| compound | symmetry | case | method | remark | result | expt. |
|---|---|---|---|---|---|---|
| HfV₃Mg₂C₂ | #156 | - | r²SCAN | - | mean atomic volume 15 Å³/atom | - |
| NaCuMnSe₂ | #8 | -0.8% biaxial strain in the (001) plane | r²SCAN | - | maximum distance from Cu to its first-shell neighbors 2.901 Å; strain perpendicular to the (001) plane 0.662 % | - |
| ordered NbReS₂.₅Te₁.₅ | #156 | -2% biaxial strain in the (0001) plane | LDA | - | theoretical bandgap 0.0 eV | - |
| Sr₄PdAg₃ | #166 | - | r²SCAN | - | incompressibility 35 GPa | - |
| Sc₄ZrCd₅ | #123 | - | BEEF-vdW | - | mean atomic volume 22 Å³/atom | - |
| AlTaNi₂ | #123 | - | optB86b-vdW | - | electronic density of states near the Fermi level (within about 0.2 eV) 0.679 states/eV per atom | - |
| Mn₄C | #221 | - | r²SCAN | - | enthalpy of formation 0.1 eV atom⁻¹ | - |
| InGa₄Al₂P₇ | #160 | - | HSE06 | doubtful: it includes the strain energy of another functional's geometry | enthalpy of formation -0.5 eV atom⁻¹ | - |
| HNiS₂ | #31 | - | HSE06+D3(BJ) | - | theoretical bandgap 0.0 eV | - |
| SiSSe | #46 | - | HSE06+D3 | - | theoretical bandgap 3.5 eV | - |
| BaRuO₃ | #186 | -3% biaxial strain in the (10-10) plane | PET-MAD-S 1.6 (machine-learned potential) | - | mean atomic volume 14 Å³/atom | unstrained BaRuO3 (R-3m): volume = 13.78 Å³/atom (diffraction) |
| CO₂ | #60 | at 8 GPa | HSE06+D3 | without LO-TO splitting | top zone-centre optical mode 2500 cm-1 | CO2 (alpha-CO2 (cubic), Pa-3): highest zone-centre phonon = 2344 cm⁻¹ (film, 65 K, infrared transmission spectroscopy) |
| ordered BaZn₀.₅Cd₀.₅ | #44 | - | PET-OMat-S (machine-learned potential) | - | lowest optical-branch frequency at the BZ center (negative for an imaginary mode) 23.69 cm-1 | - |
| Ba₂SnO₂S₂ | #11 | - | r²SCAN | - | density ρ 4.902 g/cc; mean nearest-neighbour distance 2.303 Å; length of lattice vector a 6.882 Å; b-axis length 6.303 Å; cell parameter along the c axis 7.992 Å; lattice angle β of the conventional cell 107.0 ° | - |
| ordered KZr₀.₅Ti₀.₅O₃ | #8 | +1.6% uniaxial strain along [100], other dimensions held | HSE06 | - | theoretical minimum direct band gap 4.034 eV; strain-induced change in total energy 1.635 meV/atom; uniaxial stress (+ tensile, − compressive) 2.434 GPa | - |
| Au₉CuNi₂ | #65 | on the lattice of Au9CuAg2 | r²SCAN | - | theoretical bandgap 0.0 eV | - |
| NbMoCo₄ | #216 | - | PBEsol | - | theoretical bandgap 0.0 eV | - |
| Sc₃IrRhGe | #139 | - | PET-MAD-S 1.6 (machine-learned potential) | doubtful: it relaxed to a cell whose proportions differ from the given one's by over 8%; without LO-TO splitting | top zone-centre optical mode 295 cm-1 | - |
| Ag8In2SnPbSb4 | Cmmm | - | HSEsol | - | mean atomic volume 23 Å³/atom | - |
| Al2LiAgO4 | P-6m2 | - | RPA@r2SCAN | - | enthalpy of formation -2.5 eV atom⁻¹ | - |
| Nb₆GeSb | #200 | - | r²SCAN | doubtful: the average over energy may be far from the value at the Fermi level itself, and can even change the other way | electronic density of states near the Fermi level (within about 0.2 eV) 1.099 states/eV per atom | - |
| Mn₄Pt₅ | #139 | - | r²SCAN | - | mean atomic volume 15 Å³/atom | - |
| Cd₂BiSbO₆ | #148 | - | PET-OMat-S (machine-learned potential) | - | lowest optical-branch frequency at the BZ center (negative for an imaginary mode) 80.93 cm-1 | - |
| ordered CsMg₀.₅Cd₀.₅Sb₀.₇₅As₀.₂₅ | #42 | - | MS-B86bl | - | hole effective mass (harmonic mean over directions) 0.414 m₀ | - |
| cubic ScB₁₂ | - | - | HISS | - | electronic density of states near the Fermi level (within about 0.4 eV) 0.065 states/eV per atom | - |
| CrCu3 | Pm-3m | on the lattice of CrIr3 | LAK | - | electronic density of states near the Fermi level (within about 0.2 eV) 0.375 states/eV per atom; avg. Fermi velocity vF 6.299 10⁵ m/s; spin polarisation near the Fermi level -21.08 %; largest local magnetic moment (spin contribution) 3.832 μB | - |
| InMn₂Rh₃ | #123 | - | LAK | - | optical reflectivity at a wavelength of 589 nm 51.71 %; Im(ñ) at 589 nm 2.967; index of refraction at 193 nm 1.170; Im(ñ) at 193 nm 1.929 | - |
| rhombohedral ErOF | - | - | rVV10 | - | density ρ 8.414 g/cc; mean nearest-neighbour distance 2.328 Å; length of lattice vector a 3.817 Å; cell parameter along the c axis 18.98 Å; average Er-site bond length (8 nearest neighbors) 2.357 Å | a = 3.782, c = 18.81 Å (rhombohedral, hexagonal axes); ErOF (phase not stated): density = 8.65 g/cm³ |
| Ti8Co4SnSb3 | Cm | - | PET-OMat-S (machine-learned potential) | - | incompressibility 114 GPa | - |
| CoSn | Pm-3m | on the lattice of CoAl | SevenNet-0 (machine-learned potential) | - | longitudinal wave speed cL in a polycrystal 6.866 km/s; transverse wave speed cT in a polycrystalline solid 3.228 km/s; elastic-constant Debye temperature TD 477.4 K | - |
| L10 TiRh | - | +2% biaxial strain in the (001) plane | HSE06 | - | theoretical bandgap 0.0 eV | unstrained TiRh (phase not stated): band gap = 0 eV (a metal, no gap) |
| Na2PbI4 | Imma | Imma order with 62% unlike pairs | PET-OMat-S (machine-learned potential) | - | incompressibility 14 GPa | - |